PBE run on GeBiGaSe4 (I-4m2) (remark: doubtful: it includes the strain energy of another functional's geometry) finished: enthalpy of formation = -0.19 eV atom⁻¹
SevenNet-0 (machine-learned potential) run on MnCu2 (Pnma), under uniaxial strain of +4.5% in the [100] direction, other dimensions fixed (remark: doubtful: it relaxed to a cell whose proportions differ from the given one's by over 8%) finished: E_strained − E_unstrained = 10.40 meV atom⁻¹, uniaxial tensile stress (negative in compression) = 5.285 GPa
LDA run on VMn2Al (Pm-3m) (remark: doubtful: it includes the strain energy of another functional's geometry) finished: ΔE relative to the Fm-3m configuration = 26.57 meV atom⁻¹
PET-OMat-S (machine-learned potential) run on La3FeAl2O9 (P4/mmm), +2.4% biaxial strain in the (001) plane finished: E_strained − E_unstrained = 9.738 meV atom⁻¹, average in-plane stress (tensile positive) = 5.197 GPa
PET-OMAD-S (machine-learned potential) run on Sn2GeSi (R3m), [0001] axis strained uniaxially by -2% finished: cell volume per atom = 27.4 Å3/atom
r2SCAN run on Ga3AlP3As (Cm), (001)-plane biaxial strain: +3%, cell clamped out of plane finished: electron effective mass m* = 0.11 m₀
PBEsol run on CsCl-type rhodium aluminide (remark: doubtful: the average over energy may be far from the value at the Fermi level itself, and can even change the other way) finished: density of states within about 0.2 eV of the Fermi energy = 0.266 states/eV per atom
r2SCAN run on Ba2MnAs2O9 (P2_1/m) finished: magnetic moment = 0.21 μB per atom
PBE run on KAu3S2 (C2/m) finished: enthalpy of formation = -0.33 eV atom⁻¹
PBEsol run on GeBiSbTe4, nanosheet finished: lattice parameter along the a axis = 4.227 Å, mean NN distance = 2.971 Å, height difference Δz between the highest and lowest atoms = 11.04 Å, d_min(Ge–first shell) = 2.808 Å, largest Ge–ligand distance in the first coordination shell = 2.808 Å
PBE+D3(BJ) run on AlVTe4 (P-6m2) finished: cell volume per atom = 25.1 Å3/atom
PW91 run on CsW2N6 (Fd-3m), 10 GPa finished: computed E_gap = 0.00 eV
PBE run on Fe3Si (Pm-3m) finished: wavenumber of the lowest-lying optical phonon at the Brillouin zone centre (negative if imaginary) = 207.7 cm^-1
PBE run on LuFe2O4 (C2/m), ε_biax = +2% in the (001) plane finished: magnetic moment = 0.00 μB per atom; vs experiment: unstrained LuFe2O4 (charge-ordered layered rhombohedral-derived, R-3m): saturation moment per atom 0.4143 μB (magnetisation)
HSEsol run on wurtzite SiGe (P6_3mc) finished: computed minimum vertical band gap = 0.978 eV
r2SCAN+D3(BJ) run on In4S3Te3 (C2/m), on the lattice of Sb4S3Te3 finished: computed E_gap = 0.00 eV
LDA run on Zn4CuGaO6 (P2/m) finished: cell volume per atom = 9.4 Å3/atom
vdW-DF-cx run on PtMoSe2Te2 (Pm) finished: cell volume per atom = 23.7 Å3/atom
PBE run on Ga8P7Sb (Cm) finished: electron effective mass m* = 0.09 m₀
r2SCAN run on SnSiGe2 (P3m1), ε_biax = +3% in the (0001) plane (remark: without LO-TO splitting) finished: ω_max(Γ) = 353 cm^-1
HSE06@PBE run on chalcopyrite MgSiN2 (I-42d), -0.5% uniaxial strain along [001] finished: computed E_gap = 4.80 eV; vs experiment: unstrained MgSiN2 (wurtzite-type superstructure, orthorhombic, Pna21): band gap 5.6 eV (powder, X-ray absorption and emission spectroscopy)
PET-OMat-S (machine-learned potential) run on β-Sn3N4 (P63/m) finished: bulk modulus = 110 GPa; vs experiment: Sn3N4 (γ, spinel, Fd-3m): bulk modulus 149 GPa (equation of state)
GW (G0W0 from PBE) run on antifluorite disodium telluride, [111] axis strained uniaxially by +0.8% finished: computed E_gap = 3.33 eV
PBE+D3(BJ) run on Mg2ZnO3 (P-3m1), ε_biax = +2% in the (0001) plane finished: electron effective mass m* = 0.29 m₀
PBE run on TiCrBi (P-62m) (remark: doubtful) finished: density of states within about 0.2 eV of the Fermi energy = 0.772 states/eV per atom, spin polarisation in the vicinity of the Fermi level = 35.21 %, highest spin moment of any atom = 2.839 μB
PBEsol run on CaCu2Si2 (I4/mmm) finished: cell volume per atom = 15.8 Å3/atom; vs experiment: volume 16.32 Å³/atom (diffraction)
PBE+D3(BJ) run on Ga2SeS (P-6m2) finished: cell volume per atom = 22.9 Å3/atom
PW91 run on CaCuO2 (P4/mmm) finished: cell volume per atom = 12.0 Å3/atom
PBE run on CaAl2Ge2 (P-3m1) finished: density of states within about 0.2 eV of the Fermi energy = 0.113 states/eV per atom
PET-MAD-S 1.6 (machine-learned potential) run on LaY (P-6m2), 8 GPa finished: cell volume per atom = 28.2 Å3/atom
HSE06 run on CuGaBr4, sheet, +1% biaxial strain in its plane finished: electron affinity (EA) = 4.39 eV
PBE run on MgCuZn (Imma), [100] axis strained uniaxially by +3% finished: density of states within about 0.2 eV of the Fermi energy = 0.239 states/eV per atom